First-principles data

Zn4SSeTe2 (No. 111) by r²SCAN (remark: without LO-TO splitting) => highest Γ-point phonon frequency 265 cm^-1
SrMgSe4 (No. 23) by GGA-PBEsol => bulk modulus B 44 GPa
WTaRh6 (P-6m2) by r²SCAN => ab-plane electron-phonon resistivity at 300 K 15.57 micro-ohm cm, c-axis electron-phonon resistivity at 300 K 14.18 micro-ohm cm, λ_ep 0.323, 300 K electron mean free path 9.059 nm
KAcSeTe (No. 160) by GGA-PBEsol => E_form -1.61 eV/atom
VCr3 (No. 225) by r²SCAN => polycrystalline longitudinal sound velocity 7.411 km s⁻¹, shear sound speed (polycrystalline) 3.791 km s⁻¹, θ_D from elastic constants 557.9 K
RuPSe (No. 14), keeping the RuAsSe lattice by CAM-B3LYP => computed minimum direct band gap 3.957 eV
Sr2HfPtO6 (No. 12) by GGA-PBEsol => average electronic part of the relative permittivity 5.621, static refractive index n(0) averaged over directions 2.371
CdRhPdZn (No. 216) by OFR2 => E_form -0.32 eV/atom
lanthanum gallate (LaGaO3) (No. 194) by r2SCANh => computed minimum direct band gap 4.101 eV; vs experiment: LaGaO3 (orthorhombic perovskite, Pnma): band gap 4.4 eV
Ba2CdH6 (No. 225) by PBEsol+D3(BJ) => E_form -0.39 eV/atom
sodium metaborate (NaBO2) (No. 15) by HSE06+BSE => binding energy of the first direct exciton 1.357 eV, refractive index at 589 nm including excitonic effects 1.597; vs experiment: NaBO2 (R-3c): refractive index 1.461 (at 589 nm, least principal value)
orthorhombic nickel diselenide by GGA-PBEsol => mean density of states in a window of roughly ±0.2 eV centred on E_F 0.591 states/eV per atom
Sn7C (Pmm2), +1.5% uniaxial strain along [001] by SevenNet-l3i5 (machine-learned potential) (remark: without LO-TO splitting) => highest Γ-point phonon frequency 409 cm^-1
Cu2IrGa (No. 123) by GGA-PBEsol => mean density of states in a window of roughly ±0.2 eV centred on E_F 0.296 states/eV per atom, mean Fermi velocity ⟨v_F⟩ 6.077 10⁵ m/s, Hill shear modulus 81.90 GPa, Hill Young's modulus E_H 216.9 GPa, C11 281.9 GPa, C12 193.2 GPa
Hf4InGeN2 (No. 187) by r²SCAN => average volume per atom 16.0 Å^3/atom
RbCsCaH4 (No. 107) by BLYP => E_form -0.53 eV/atom
InGa3P3Sb (No. 156), (11-20) biaxial strain, ε = -0.8% by PET-OMat-S (machine-learned potential) (remark: without LO-TO splitting) => highest Γ-point phonon frequency 354 cm^-1
Li3BrICl (No. 9), (100) biaxial strain, ε = -1.5% by r²SCAN (remark: without LO-TO splitting) => highest Γ-point phonon frequency 375 cm^-1
Mg2BeHg3Te6 (No. 156) by TASK => harmonic mean of the directional hole effective masses 0.184 m₀
YLuPBiO8 (No. 119) by GGA-PBEsol => softest optical mode frequency at q = 0 (negative if unstable) 29.36 cm^-1
LuScV2O8 (No. 82) by HSE => E_form -3.01 eV/atom
D03 Fe3Ge, +3% biaxial strain in (110), no Poisson relaxation by GGA-PBEsol => mean density of states in a window of roughly ±0.2 eV centred on E_F 0.850 states/eV per atom, mean Fermi velocity ⟨v_F⟩ 2.936 10⁵ m/s, electron spin polarization in an energy window around E_F -19.41 %, maximum site-projected spin moment 2.588 μB, total energy per atom referenced to zero strain 29.48 meV atom⁻¹, half-trace of the in-plane stress tensor (compression negative) 12.27 GPa; vs experiment: unstrained Fe3Ge (Pm-3m): ordered moment 2.2 μB (for Fe, by magnetisation measurements)
YTiC (P4/nmm) by TM => mean density of states in a window of roughly ±0.2 eV centred on E_F 0.809 states/eV per atom
Ca2Sb2O7 (P-1) by GGA-PBEsol => bulk modulus B 81 GPa; vs experiment: Ca2Sb2O7 (Imma): bulk modulus 154.6 GPa (295 K, high-pressure X-ray diffraction to 9.23 GPa)
HgZn4S4Se (No. 160) by GGA-PBEsol => bulk modulus B 70 GPa
BaSrIr4Ge4 (Cmmm) by GGA-PBEsol => average volume per atom 19.4 Å^3/atom
Ca2Na2SeTeF2 (No. 99) by SevenNet-0 (machine-learned potential) => softest optical mode frequency at q = 0 (negative if unstable) 34.70 cm^-1
SrZn3 (R-3m) by BEEF-vdW => average volume per atom 23.8 Å^3/atom
CoAgCu3 (No. 160) by GGA-PBEsol => E_form 0.19 eV/atom
barium hexafluorostannate (BaSnF6) (No. 166) by GGA-PBEsol => bulk modulus B 55 GPa
MgNa2SnTe4 (No. 82), keeping the MgAg2SnTe4 lattice by GGA-PBEsol (remark: without LO-TO splitting) => highest Γ-point phonon frequency 282 cm^-1
silica (SiO2) (No. 182), uniaxial strain ε = +2.4% along [0001] by AM05 (remark: without LO-TO splitting) => highest Γ-point phonon frequency 1189 cm^-1; vs experiment: unstrained SiO2 (P42/mnm): highest zone-centre phonon 966.2 cm⁻¹ (Raman)